Computed values

We ran r2SCAN on SrNb<sub>2</sub>Si<sub>2</sub>C [P4/mmm] and found that its average volume per atom is 18.0 Å3/atom.
When HfWPt<sub>4</sub> [Pmmm] is calculated with HSE06, the average volume per atom is 15.8 Å3/atom.
We ran PBEsol on Y<sub>2</sub>Ir<sub>2</sub>In [Immm] and found that its average volume per atom is 20.9 Å3/atom.
When Cs2Ni3Se4 [Fmmm] is calculated with PBEsol, the average volume per atom is 26.0 Å3/atom.
When Li<sub>2</sub>InAlS<sub>4</sub> [I-42m] is calculated with HSE06, the average volume per atom is 21.0 Å3/atom.
When Y2PdSn [Amm2] is calculated with r2SCAN, the average volume per atom is 25.2 Å3/atom.
We ran HISS+SOC on TaZnBi [I4/mmm] and found that its average volume per atom is 20.6 Å3/atom.
We ran HSE06 on Ba<sub>3</sub>Hf<sub>2</sub>TiP<sub>6</sub> [C2/m] and found that its average volume per atom is 23.9 Å3/atom.
When Hf<sub>2</sub>ZnN [P6<sub>3</sub>/mmc] (external pressure of 6 GPa) is calculated with HSE06, the average volume per atom is 15.2 Å3/atom.
When Li3ScBi2 [P-3m1] is calculated with PET-OMat-S (machine-learned potential), the average volume per atom is 21.4 Å3/atom.
We ran PBEsol on CaZnPtGe<sub>2</sub> [I-4m2] and found that its average volume per atom is 18.3 Å3/atom.
We ran r2SCAN on barium bismuthate [P-1] and found that its average volume per atom is 16.6 Å3/atom. In experiments on BaBiO3 (C2/m), the volume is 16.42 Å³/atom (diffraction).
When Rb<sub>2</sub>SnGeSbBi [Cm] is calculated with HSE06, the average volume per atom is 37.7 Å3/atom.
We ran HSE06 on K<sub>3</sub>NaMoWO<sub>8</sub> [P3m1] (uniaxially strained by -0.5% along [11-20]) and found that its average volume per atom is 17.6 Å3/atom.
We ran Stillinger-Weber (force field) on CdZn<sub>2</sub>S<sub>3</sub> [I-4m2] and found that its average volume per atom is 21.3 Å3/atom.
When lithium zinc arsenide [P6<sub>3</sub>/mmc] is calculated with WC, the average volume per atom is 17.8 Å3/atom.
We ran vdW-DF3-opt2 on CsNaLiTaS<sub>4</sub> [I-4] (external pressure of 1 GPa) and found that its average volume per atom is 26.1 Å3/atom.
We ran HSE06 on Cd<sub>4</sub>Zn<sub>3</sub>S<sub>5</sub>Te<sub>2</sub> [R3m] (external pressure of 4.5 GPa) and found that its average volume per atom is 23.8 Å3/atom.
We ran N12 on Hf<sub>2</sub>RuAl<sub>3</sub> [R-3m] and found that its average volume per atom is 16.5 Å3/atom.
We ran PBEsol on magnesium nitride [P6<sub>3</sub>/mmc] and found that its average volume per atom is 12.6 Å3/atom.
When InGaTe2 [I4/mcm] (-1.5% uniaxial strain along [100]) is calculated with MACE-MPA-0 (machine-learned potential), the average volume per atom is 31.2 Å3/atom.
When Mg<sub>3</sub>Cd<sub>2</sub>HgTe<sub>6</sub> [P3m1] is calculated with PET-MAD-S 1.6 (machine-learned potential), the average volume per atom is 34.5 Å3/atom.
We ran PBEsol on CaGa2Si2 [P-3m1] and found that its average volume per atom is 20.4 Å3/atom.
When Nb<sub>3</sub>PtN [Pmmm] is calculated with r2SCAN+SOC, the average volume per atom is 14.8 Å3/atom.
When ScInAl2N4 [C2/m] is calculated with PBEsol, the average volume per atom is 10.1 Å3/atom.
When Li2SnGeS4 [Cm] is calculated with r2SCAN, the average volume per atom is 21.7 Å3/atom.
We ran r2SCAN on Ca3LaAl8 [P3m1] and found that its average volume per atom is 21.6 Å3/atom.
When KLiSe6At2 [R3] is calculated with r2SCAN, the average volume per atom is 37.7 Å3/atom.
We ran LDA on GeBi<sub>2</sub>Te<sub>4</sub> [R-3m] and found that its average volume per atom is 30.9 Å3/atom. Measurements on it find a volume of 29.61 Å³/atom (diffraction).
When C2HgN2S2 [C2/m] (at 2 GPa) is calculated with rVV10, the average volume per atom is 18.0 Å3/atom. As measured, C2HgN2S2 (C2/m) at ambient pressure has a volume of 20.12 Å³/atom (diffraction).
When CdZn3SeS3 [Amm2] is calculated with r2SCAN, the average volume per atom is 21.7 Å3/atom.
We ran r2SCAN on LaPdGa<sub>3</sub> [I4mm] and found that its average volume per atom is 20.0 Å3/atom.